1. cuprite (Cu2O), pressure: 10 GPa: r2SCAN volume per atom 12.0 Å^3/atom [experiment: Cu2O (Pn-3m) at ambient pressure: volume = 12.96 Å³/atom (diffraction)]
2. AgMo3 (Pm-3m): PET-OMAD-S (machine-learned potential) volume per atom 15.4 Å^3/atom
3. defect chalcopyrite HgGa2Se4: PBEsol volume per atom 25.3 Å^3/atom
4. tetragonal Zn2SSe (P-4m2, no. 115): PBE volume per atom 22.0 Å^3/atom